L12 Ir₃Ta by PBE → net spin moment 0.00 μB per atom
CuScGe in F4̄3m by r²SCAN → rigidity modulus 65 GPa, Young's modulus of elasticity 162 GPa
La2Pd2Sn in P4/mbm by PBE → net spin moment 0.00 μB per atom
ThOTe in P4/nmm by r2SCANh → calculated band gap 1.59 eV; vs expt.: optical gap = 1.45 eV (at an unstated temperature, by optical absorption, on a single crystal)
K2AgCoF6 in P21/c by r2SCAN+rVV10 → net spin moment 0.00 μB per atom
MnP-type NiGe by PBE → density 7.95 g/cm³, formation energy with respect to competing phases -37 meV atom⁻¹, atomisation energy per atom 4.55 eV per atom, total DOS at the Fermi energy 0.31 per eV per atom
IrAgO₂ in R3̄m by r²SCAN → net spin moment 0.00 μB per atom
Li4ZnF6 in C2/m by r²SCAN → density 3.35 g/cm³, atomisation energy per atom 4.17 eV per atom
V₃S₄ in C2/m by r2SCAN+rVV10 → volume per atom 16.4 Å³ per atom; vs expt.: volume = 15.62 Å³/atom (diffraction)
MgH(BH4) in Pbcm by a fit to the RPA's screening (on r2SCAN's bands) → screening wave vector 1.15 Å⁻¹
Li2CdSi in Pmma by r²SCAN → net spin moment 0.00 μB per atom
K2PdRuO6 in Imma by r²SCAN → enthalpy of formation -1.07 eV per atom